Simulation summary

KScSn2O6 (space group P4/mmm); PET-OMat-S (machine-learned potential); volume 13 Å³ per atom
WSiC2 (space group P3m1), [11-20] axis strained uniaxially by +1%; DFT-LDA; density of states within about 0.2 eV of the Fermi level 0.350 states/eV per atom
GaAl3As4 (space group Amm2), -1.2% biaxial strain in the (100) plane; DFT (PBEsol); longest distance from As to its first shell of neighbours 2.454 Å; strain normal to the (100) plane 0.778 %
cobalt (Co) (space group Fm-3m); optB86b-vdW; volume 11 Å³ per atom [lab value: volume 11.13 Å³/atom (diffraction)]
La2ZnHfO6 (space group Fm-3m); DFT-LDA (remark: doubtful); hole mass (harmonic mean over directions) 0.743 m_e
Au3Ag3Ga2 (space group P-6m2); PET-OMat-S (machine-learned potential); elastic constant C11 109.6 GPa; elastic constant C12 95.56 GPa; elastic constant C13 81.78 GPa; elastic constant C33 98.05 GPa; elastic constant C44 -28.28 GPa
NiCu5 (space group C2/m), (001) biaxial strain, ε = +1%; r2SCAN meta-GGA; density of states within about 0.2 eV of the Fermi level 0.399 states/eV per atom; energy relative to the unstrained cell 2.065 meV/atom; mean in-plane stress, positive in tension 3.153 GPa
ThNi2Ge2 (space group I4/mmm); r2SCAN meta-GGA; volume 17 Å³ per atom